Calculated properties

compound  space group  system  functional  remark  result  expt.
Mo4STe7  P3m1, #156  (0001) in-plane biaxial strain of +1.2%  rev-vdW-DF2  -  lattice constant a 3.529 Å; lattice constant c 27.50 Å; density 7.328 g/cm³; mean distance to the nearest neighbour 2.690 Å; shortest distance from Te to its first shell of neighbours 2.729 Å; longest distance from Te to its first shell of neighbours 2.748 Å  -
manganese thiophosphate  C2/m, #12  -  rev-vdW-DF2  not the ground state  lattice constant a 6.018 Å; lattice constant b 10.42 Å; lattice constant c 6.710 Å; density 3.010 g/cm³; mean distance to the nearest neighbour 2.154 Å; β of the conventional cell 107.3 °  a = 6.083, b = 10.534, c = 6.801 Å (powder XRD refinement, on the paper's own axes)
Co3NiSi4  R3, #146  -  DFT-PBEsol  -  lattice constant a 6.215 Å; lattice constant c 7.649 Å; density 6.771 g/cm³; mean distance to the nearest neighbour 2.306 Å; shortest distance from Si to its first shell of neighbours 2.297 Å; longest distance from Si to its first shell of neighbours 2.745 Å  -
BaZnOSe  Pm, #6  (001) in-plane biaxial strain of +3%  DFT-PBE  -  lattice constant a 7.440 Å; lattice constant b 3.958 Å; lattice constant c 12.94 Å; density 5.190 g/cm³; mean distance to the nearest neighbour 2.269 Å; shortest distance from Zn to its first shell of neighbours 1.877 Å  -
Pb5C3Ge2  P3m1  -  DFT-r2SCAN  -  lattice constant a 3.766 Å; lattice constant c 19.38 Å; density 8.488 g/cm³; mean distance to the nearest neighbour 2.448 Å; shortest distance from C to its first shell of neighbours 2.283 Å; longest distance from C to its first shell of neighbours 2.316 Å  -
InTaSe4  P-6m2  at 1 GPa  r2SCAN+D3(BJ)  -  lattice constant a 3.533 Å; lattice constant c 12.79 Å; density 7.347 g/cm³; mean distance to the nearest neighbour 2.664 Å; shortest distance from Se to its first shell of neighbours 2.615 Å; longest distance from Se to its first shell of neighbours 2.713 Å  -
Hf3TiN4  P21/m, #11  (100) in-plane biaxial strain of +2.4%  DFT-PBEsol  -  lattice constant a 6.160 Å; lattice constant b 3.215 Å; lattice constant c 9.086 Å; density 11.80 g/cm³; mean distance to the nearest neighbour 2.209 Å; shortest distance from Ti to its first shell of neighbours 2.178 Å  -
orthorhombic tridymite (silicon(IV) oxide)  C2221, #20  -  DFT-PBEsol  -  lattice constant a 5.003 Å; lattice constant b 8.868 Å; lattice constant c 8.325 Å; density 2.161 g/cm³; mean distance to the nearest neighbour 1.615 Å  a = 5.034, b = 8.755, c = 8.212 Å (diffraction, on the paper's own axes), density 2.26 g/cm³ (α-tridymite)
AuAg2CuIn12  Pmm2  -0.8% biaxial strain in the (100) plane  DFT-r2SCAN  -  lattice constant a 4.722 Å; lattice constant b 5.926 Å; lattice constant c 13.89 Å; density 7.923 g/cm³; mean distance to the nearest neighbour 2.789 Å; shortest distance from Au to its first shell of neighbours 2.780 Å  -
AuInAl  F-43m  -  DFT-PBE  -  lattice constant a 6.367 Å; density 8.717 g/cm³; mean distance to the nearest neighbour 2.757 Å  -
Al3NO3  R-3m, #166  uniaxial [0001] strain of +2%  DFT-PBEsol  -  lattice constant a 5.611 Å; lattice constant c 14.28 Å; density 3.658 g/cm³; mean distance to the nearest neighbour 1.864 Å; shortest distance from Al to its first shell of neighbours 1.842 Å; longest distance from Al to its first shell of neighbours 1.986 Å  unstrained Al3NO3 (cubic, Fd-3m): density 3.78 g/cm³ (calculated from lattice parameter)
TaNbO5  Pmn21, #31  -  DFT-PBE  -  lattice constant a 3.860 Å; lattice constant b 3.948 Å; lattice constant c 13.06 Å; density 5.903 g/cm³; mean distance to the nearest neighbour 1.887 Å  -
W3Ta3PtAg  Pmmm, #47  (001) in-plane biaxial strain of -0.75%  DFT-r2SCAN  -  lattice constant a 3.407 Å; lattice constant b 4.384 Å; lattice constant c 8.830 Å; density 17.59 g/cm³; mean distance to the nearest neighbour 2.769 Å; shortest distance from Pt to its first shell of neighbours 2.776 Å  -
ditantalum pentoxide  Cmmm, #65  (001) in-plane biaxial strain of -1.6%  DFT-PBEsol  -  lattice constant a 3.778 Å; lattice constant b 12.80 Å; lattice constant c 3.867 Å; density 7.848 g/cm³; mean distance to the nearest neighbour 1.913 Å; shortest distance from Ta to its first shell of neighbours 1.872 Å  unstrained Ta2O5 (phase not stated): density 8.2 g/cm³ (given as specific gravity)
lithium bismuthate  R-3c, #167  -  DFT-PBE  -  lattice constant a 5.452 Å; lattice constant c 14.46 Å; density 7.067 g/cm³; mean distance to the nearest neighbour 1.966 Å; shortest distance from Bi to its first shell of neighbours 2.138 Å; longest distance from Bi to its first shell of neighbours 2.138 Å  -
hafnium(IV) silicate  R-3m, #166  (0001) in-plane biaxial strain of +1.5%  DFT-PBE  -  lattice constant a 5.931 Å; lattice constant c 27.89 Å; density 3.173 g/cm³; mean distance to the nearest neighbour 1.710 Å; shortest distance from O to its first shell of neighbours 1.623 Å; longest distance from O to its first shell of neighbours 1.937 Å  unstrained HfSiO4 (hafnon, I41/amd): density 6.97 g/cm³ (calculated from X-ray cell, synthetic)
In2AlPAs2  Cm, #8  at a pressure of 2 GPa  DFT-PBE  -  lattice constant a 13.78 Å; lattice constant b 4.165 Å; lattice constant c 5.894 Å; density 4.746 g/cm³; mean distance to the nearest neighbour 2.460 Å; shortest distance from Al to its first shell of neighbours 2.355 Å  -
GeCo  Pm-3m, #221  ferromagnetic order  DFT-PBE  -  lattice constant a 2.932 Å; density 8.669 g/cm³; mean distance to the nearest neighbour 2.539 Å  GeCo (Ni3Sn4 type, C2/m): density 8.24 g/cm³ (pycnometric)
Ge2SbGaTe5  P3m1  -0.8% biaxial strain in the (0001) plane  rev-vdW-DF2  -  lattice constant a 4.161 Å; lattice constant c 16.92 Å; density 6.380 g/cm³; mean distance to the nearest neighbour 2.920 Å; shortest distance from Ge to its first shell of neighbours 2.924 Å; longest distance from Ge to its first shell of neighbours 3.000 Å  -
Sn2SSe3  C2  -  DFT-PBEsol  -  lattice constant a 8.197 Å; lattice constant b 10.57 Å; lattice constant c 8.194 Å; density 4.736 g/cm³; mean distance to the nearest neighbour 2.495 Å; β of the conventional cell 90.85 °  -
HfTi3O8  Cm, #8  -  DFT-PBEsol  -  lattice constant a 12.41 Å; lattice constant b 3.796 Å; lattice constant c 6.632 Å; density 4.995 g/cm³; mean distance to the nearest neighbour 1.870 Å; β of the conventional cell 106.7 °  -
In4Se3S  P3m1, #156  (0001) in-plane biaxial strain of -1.2%  PBE+D3(BJ)  -  lattice constant a 3.951 Å; lattice constant c 16.63 Å; density 5.378 g/cm³; mean distance to the nearest neighbour 2.619 Å; shortest distance from Se to its first shell of neighbours 2.640 Å; longest distance from Se to its first shell of neighbours 2.643 Å  -
RePdAgIn  F-43m, #216  at a pressure of 4 GPa  DFT-PBEsol  -  lattice constant a 6.372 Å; density 13.23 g/cm³; mean distance to the nearest neighbour 2.759 Å; mean distance from the Re site to its 8 nearest neighbours 2.759 Å  -
SnGe2Si3N8  Pm, #6  uniaxial [100] strain of -1%  DFT-PBEsol  -  lattice constant a 7.850 Å; lattice constant b 3.047 Å; lattice constant c 7.995 Å; density 4.565 g/cm³; mean distance to the nearest neighbour 1.775 Å; shortest distance from Sn to its first shell of neighbours 1.954 Å  -